First-principles data

At the PBEsol+D3(BJ) level, C8H6S2 [P2_1/c] (uniaxial [001] strain of +0.75%) shows a hole mass (harmonic mean over directions) of 4.940 m_e.
According to AM05, CuS2O7 [P-1] (remark: doubtful: it includes the strain energy of another functional's geometry) has a formation energy of -0.97 eV per atom.
According to CHGNet 0.3.0 (machine-learned potential), TaNiPt [C2/m] (+3% biaxial strain in the (001) plane, other dimensions held) has an energy relative to the unstrained cell of 32.22 meV/atom and a mean in-plane stress, positive in tension of 10.64 GPa.
According to PBEsol, CrFePt2 [C2/m] has a density of states within about 0.4 eV of the Fermi level of 1.038 states/eV per atom, a spin polarisation near the Fermi level of 7.65 %, a largest spin moment on one atom of 2.599 μB and an energy relative to the Pmm2 order of 1.892 meV/atom.
At the SevenNet-l3i5 (machine-learned potential) level, CoPd4In5 [P4/mmm] shows a volume of 17.7 Å³ per atom.
According to HSE06+D3(BJ), C5H4Br2OS2 [C2/c] (at 2 gigapascals) has an electron effective mass of 0.98 electron masses.
According to LDA, CuMoRuW [Pmm2] (at 2.5 gigapascals) has a calculated band gap of 0.00 eV.
According to PET-OMat-S (machine-learned potential), Se3V2 [P-31c] (remark: without LO-TO splitting) has a highest zone-center phonon of 278 cm⁻¹.
At the mBEEF level, BiCuSeTe [R3m] shows a volume of 31.1 Å³ per atom.
At the HSE06 level, CFGdN2 [Cmcm] shows a largest spin moment on one atom of 6.851 μB.
Experimentally, AgInS2 (chalcopyrite, I-42d) has a refractive index of 2.5. According to RS-DDH, orthorhombic AgInS2 (remark: doubtful: the k-mesh, or the interpolation on it, may be too coarse) has a reflectance at 589 nm of 19.83 %, a refractive index at 589 nm of 2.557 and an extinction coefficient at 589 nm of 0.324.
At the PBEsol level, Hf2TaWC4 [C2/m] shows a calculated band gap of 0.00 eV.
At the HSE06 level, AgBaCoH6 [F-43m] shows a formation energy of -0.23 eV per atom.
According to HSE06+D3, SSb4Se3Te2 [R3m] ((0001)-plane biaxial strain: -1%) has a calculated smallest direct gap of 0.725 eV, a hole mass (harmonic mean over directions) of 2.475 m_e, an energy relative to the unstrained cell of 1.741 meV/atom and a mean in-plane stress, positive in tension of -0.981 GPa.
According to rev-vdW-DF2, PtAgCuAl [Pmmm] has a density of states within about 0.2 eV of the Fermi level of 0.376 states/eV per atom and a mean Fermi velocity of 7.058 10⁵ m/s.
At the OFR2 level, Co3Mn4Ni [P4/mmm] shows a magnetic moment of 2.12 μB per atom.
According to PBEsol, FeIr3Nb4 [I4/mmm] has a density of states within about 0.2 eV of the Fermi level of 1.013 states/eV per atom, a shear modulus (Hill average) of 84.21 GPa, a Young's modulus (Hill average) of 228.5 GPa, an elastic constant C11 of 314.1 GPa, an elastic constant C12 of 240.5 GPa and an elastic constant C13 of 223.1 GPa.
At the PBEsol level, IrS2Tl [P6_3/mmc] shows a volume of 19.8 Å³ per atom.
According to r2SCAN, Ag [Im-3m] has a density of states within about 0.2 eV of the Fermi level of 0.272 states/eV per atom and a mean Fermi velocity of 14.40 10⁵ m/s.
According to r2SCAN, Ba3Nb2O9Sn [P-3m1] ((10-10)-plane biaxial strain: -1%) has a lattice constant c of 7.052 Å, a density of 6.907 g/cm³, a mean distance to the nearest neighbour of 2.208 Å, a shortest distance from Sn to its first shell of neighbours of 2.058 Å, a longest distance from Sn to its first shell of neighbours of 2.073 Å and a strain normal to the (10-10) plane of 0.805 %.
According to PBEsol, TiHfCr [Imma] has a formation energy of 0.06 eV per atom.
Measurements on GeI4 (Pa-3) at ambient pressure find a volume of 42.02 Å³/atom (diffraction). According to LDA, GeI4 [I-42m] (at 6 GPa) has a volume of 30.8 Å³ per atom.
At the SevenNet-0 (machine-learned potential) level, SnTe3 [P4/nmm] (initial space group P4/nmm) (remark: doubtful: it includes the strain energy of another functional's geometry) shows a formation energy of -0.14 eV per atom.
According to PET-OMat-S (machine-learned potential), Au3Ba2GaIn4 [P-4m2] has a volume of 27.3 Å³ per atom.